1. body-centered cubic Ag3O4P: TPSS (remark: doubtful: it includes the strain energy of another functional's geometry) E_f -1.0 eV per atom [measured: formation enthalpy -1005 kJ/mol (298 K)]
2. Ti7CN6 (R-3m): r2SCAN meta-GGA E_f -1.8 eV per atom
3. epsilon-Ag3Sn (Pmmn): DFT (PBEsol) (remark: doubtful: it includes the strain energy of another functional's geometry) E_f 0.0 eV per atom [measured: formation enthalpy -18.76 kJ/mol (298.15 K, solid-state EMF at 327-427 K)]
4. Cd2ClI3 (R-3m, #166): PBE+D3(BJ) E_f -0.9 eV per atom
5. Al3As4Ga2Sb (R3m, #160): DFT (PBEsol) E_f -0.3 eV per atom
6. AgCuGa4Li2S8 (Amm2, #38): DFT-LDA (remark: doubtful: it includes the strain energy of another functional's geometry) E_f -0.9 eV per atom
7. C2GeSi2Sn (I-4m2, #119): r2SCAN+rVV10 (remark: doubtful: it includes the strain energy of another functional's geometry) E_f 0.4 eV per atom
8. RbS4Sb2 (P-1, #2): PET-MAD-S 1.6+D3(BJ) (machine-learned potential) (remark: doubtful: it relaxed to a cell whose proportions differ from the given one's by over 8%) E_f -0.7 eV per atom
9. C2N4NbTa4V (P3m1, #156): DFT (PBE) E_f -0.8 eV per atom
10. PtPdGeSi (Pmc21): DFT (PBE) E_f -0.5 eV per atom
11. TiWO5 (Pmn21): r2SCAN meta-GGA E_f -2.7 eV per atom
12. In4AsP3 (P-43m): r2SCAN meta-GGA (remark: doubtful: it includes the strain energy of another functional's geometry) E_f -0.4 eV per atom
13. O2Ti(B): DFT (PBE) E_f -3.0 eV per atom [measured: TiO2 (phase not stated): formation enthalpy -944.7 kJ/mol (298 K)]
14. MoNb2ReS8 (Pmm2, #25): rev-vdW-DF2 E_f -1.0 eV per atom
15. C4HfY (Pmmm, #47): PET-OMat-S (machine-learned potential) E_f 0.3 eV per atom
16. GaSb3Se2Te4 (Cm, #8): PBE+D3(BJ) E_f -0.2 eV per atom
17. L12 InSc3: DFT-LDA (remark: doubtful: it includes the strain energy of another functional's geometry) E_f -0.4 eV per atom
18. rock-salt TiN (Fm-3m): DFT-LDA E_f -2.3 eV per atom [measured: formation enthalpy -336 kJ/mol (NaCl type, 298 K)]
19. AgKNa2O6Ti2 (C2, #5): DFT (PBEsol) E_f -2.2 eV per atom
20. AsBrCd2 (R3m, #160), 2D sheet, 1 layer: PET-OMat-S+D3(BJ) (machine-learned potential) E_f -0.3 eV per atom
21. Br6CdTi, 2D sheet: DFT (PBEsol) E_f -1.2 eV per atom
22. GaInS2 (R3m, #160), 2D sheet, 1 layer: SevenNet-l3i5+D3(BJ) (machine-learned potential) E_f -0.6 eV per atom
23. Ga2In2P3Sb (Cmm2, #35): PET-OMat-S (machine-learned potential) E_f -0.2 eV per atom
24. C5Hf3TaW (Imm2, #44): RPBE (remark: doubtful: it includes the strain energy of another functional's geometry) E_f -0.7 eV per atom
25. In3GaN4 (Cm): MACE-MPA-0 (machine-learned potential) E_f -0.1 eV per atom
26. SnPbSi3Ge5 (P1): DFT (PBEsol) E_f 0.1 eV per atom
27. S3Sn2Te (Imm2, #44): PET-OMAD-S (machine-learned potential) E_f -0.3 eV per atom
28. Ge2S3Sb2Se2 (Cm, #8): r2SCAN meta-GGA (remark: doubtful: it includes the strain energy of another functional's geometry) E_f -0.2 eV per atom
29. BiO10P2Sb (P-1, #2): BLYP (remark: doubtful: it includes the strain energy of another functional's geometry) E_f -1.6 eV per atom
30. As2Ga4In3P5 (Cm, #8): PET-OMat-S (machine-learned potential) E_f -0.3 eV per atom
31. In2SeTe (P3m1, #156): rev-vdW-DF2 E_f -0.4 eV per atom
32. SSe3SnTi (Cm, #8), 2D sheet, 1 layer: PBE+D3(BJ) E_f -0.6 eV per atom